Benchmark for MoSb2O6 (P-1)

### Volume
| source | value | notes |
|---|---|---|
| r²SCANh | 14.28 Å³/atom | calculated |
| r2SCAN meta-GGA | 14.34 Å³/atom | calculated |
| r²SCAN+rVV10 | 13.93 Å³/atom | calculated |
| measured | 14.05 Å³/atom | diffraction |
| measured | 14.04 Å³/atom | diffraction |